Heusler SnTiRu2 in Fm-3m, cubic / r²SCAN / average volume per atom 15 Å3/atom
monoclinic Zn4Pd3 in C2/m, monoclinic / r²SCAN / average volume per atom 14 Å3/atom
monoclinic In2Mg2Te2Se3 in C2, monoclinic / HSE06+D3 / average volume per atom 29 Å3/atom
orthorhombic Ir2CrMnO5F3 in Pmn21, orthorhombic / r²SCAN / average volume per atom 11 Å3/atom
Mn2Au in I4/mmm / r²SCAN / average volume per atom 16 Å3/atom [experiment: volume 15.76 Å³/atom (diffraction)]
V2WO6 in P42/mnm / r²SCAN / average volume per atom 11 Å3/atom [experiment: volume 10.55 Å³/atom (diffraction)]
monoclinic MoO3 in Pm, monoclinic / r²SCAN+rVV10 / average volume per atom 13 Å3/atom [experiment: MoO3 (Pnma): volume 12.69 Å³/atom (diffraction)]
trigonal Ti2SbTe in P-3m1, trigonal / r²SCAN / average volume per atom 23 Å3/atom
rhombohedral NbLu2LiO6 in R3, rhombohedral / r²SCAN / average volume per atom 13 Å3/atom
monoclinic ThAlF7 in P21, monoclinic / r²SCAN / average volume per atom 14 Å3/atom
tetragonal SnAlCuS4 in I-4, tetragonal / r²SCAN / average volume per atom 22 Å3/atom
tetragonal BeNa2Si5O12 in I-4, tetragonal / r²SCAN / average volume per atom 13 Å3/atom
orthorhombic PtNa2Se2 in Cmc21, orthorhombic / r²SCAN / average volume per atom 23 Å3/atom
tetragonal Pb3Ni2Mg12 in I4/mmm, tetragonal / r²SCAN / average volume per atom 21 Å3/atom
orthorhombic GdCl3 in Cmcm, orthorhombic / r²SCAN / average volume per atom 25 Å3/atom [experiment: GdCl3 (P63/m): volume 24.09 Å³/atom (diffraction)]
monoclinic BeLiN in P21/c, monoclinic / HSE06 / average volume per atom 8 Å3/atom [experiment: volume 8.58 Å³/atom (diffraction)]
tetragonal RuMnP in P4/nmm, tetragonal / r²SCAN / average volume per atom 15 Å3/atom
tetragonal Cs2GeI2Br4 in I4/mmm, tetragonal / HSEsol / average volume per atom 37 Å3/atom
CuHgI3 in C2221 / r²SCAN+rVV10 / average volume per atom 34 Å3/atom
triclinic Pb2NaRbSe3 in P-1, triclinic / r²SCAN+rVV10 / average volume per atom 32 Å3/atom
tetragonal Be2LiKH6 in I4/mmm, tetragonal / r²SCAN / average volume per atom 11 Å3/atom
hexagonal AlNiZr in P-62m, hexagonal / PBEsol / average volume per atom 16 Å3/atom
monoclinic Nb2Rb2P2S11 in P21/m, monoclinic / r²SCAN+rVV10 / average volume per atom 25 Å3/atom [experiment: volume 25.52 Å³/atom (diffraction)]
monoclinic Cr3Fe2Na5S10 in C2/m, monoclinic / r²SCAN / average volume per atom 18 Å3/atom